Task: estimate the DFT-r2SCAN result for C5GeSi4 (Imm2, no. 44) (lattice fixed to that of SnSi4C5).
Answer: calculated direct gap E_g,dir 1.746 eV

Task: estimate the DFT (LDA) result for Ba4Ge4MnZn3 (I-42m, no. 121).
Answer: net magnetic moment μ 0.37 Bohr magnetons per atom

Q: What does r2SCAN+rVV10 give for Al4Ca3Zn2 (P-62m, no. 189)?
A: The V/N is 21.5 Å3/atom.

Task: estimate the DFT-PBEsol result for FeO3Sc (Amm2, no. 38) (remark: not the ground state; without LO-TO splitting).
Answer: highest Γ-point phonon frequency 649 cm^-1

Task: estimate the DFT-HSE06 result for C2CrNb (Pmm2, no. 25).
Answer: V/N 9.7 Å3/atom

Q: What does DFT-r2SCAN give for strontium selenate (I41/a, no. 88) ((001) in-plane biaxial strain of -2.25%)?
A: The out-of-plane strain normal to (001) is 2.115 %.

Q: What does DFT (LDA) give for Mo3S5Se (Cm, no. 8)?
A: The calculated band gap is 0.00 eV.

Task: estimate the DFT-r2SCAN result for CSc2Zn (P63/mmc, no. 194).
Answer: E_f -0.47 eV per atom

Task: estimate the DFT-PBEsol result for HfK2O6Ta (Fm-3m, no. 225) (remark: doubtful).
Answer: λ 0.119 and electronic mean free path ℓ at 300 K 6.766 nm

Task: estimate the mBEEF result for scheelite-type lutetium orthoarsenate.
Answer: V/N 11.3 Å3/atom
When LuAsO4 (I41/amd) is measured, the volume is 12.53 Å³/atom (diffraction).

Task: estimate the DFT-PBEsol result for AlBa4InLa2O2 (I4/mmm, no. 139).
Answer: mean density of states in a window of roughly ±0.2 eV centred on E_F 0.806 states/eV per atom, G_VRH 23.89 GPa, E_Hill 60.97 GPa, C11 61.09 GPa, C12 30.43 GPa and C13 36.82 GPa

Task: estimate the DFT-PBEsol result for C2GeSc6Si (Fm-3m, no. 225).
Answer: V/N 16.9 Å3/atom

Task: estimate the DFT-r2SCAN result for ZrAgAu4 (F-43m) (on the lattice of ZrAgCu4) (remark: without LO-TO splitting).
Answer: highest Γ-point phonon frequency 439 cm^-1

Q: What does WC give for Cu3In4 (Cmmm, no. 65) (lattice fixed to that of Rh3In4)?
A: The mean density of states in a window of roughly ±0.2 eV centred on E_F is 0.333 states/eV per atom.

Task: estimate the r2SCAN+D3(BJ) result for TiTaSnSe6 (P3m1) (on the lattice of HfTaSnSe6).
Answer: frequency of the lowest Γ-point optical mode (negative values denote imaginary frequencies) 16.93 cm^-1

Task: estimate the SOGGA11 result for CoRuSc2 (Fm-3m, no. 225).
Answer: ⟨v_F⟩ 4.667 10⁵ m/s, Drude plasma energy ħω_p averaged over directions 5.677 eV and directionally averaged resistivity–mean free path product 9.134 10⁻¹⁶ Ω m²